First-principles data

Calculations on InNbO₄ (indium niobium oxide) (I4̄m2) with PBEsol yield an atomic volume of 13.9 A^3/atom. Experiment gives InNbO4 (P2/c) a volume of 11.96 Å³/atom (diffraction).
With HISS+SOC, we obtain for InAlP₂ (indium aluminum phosphide) (P4̄m2) an atomic volume of 22.6 A^3/atom.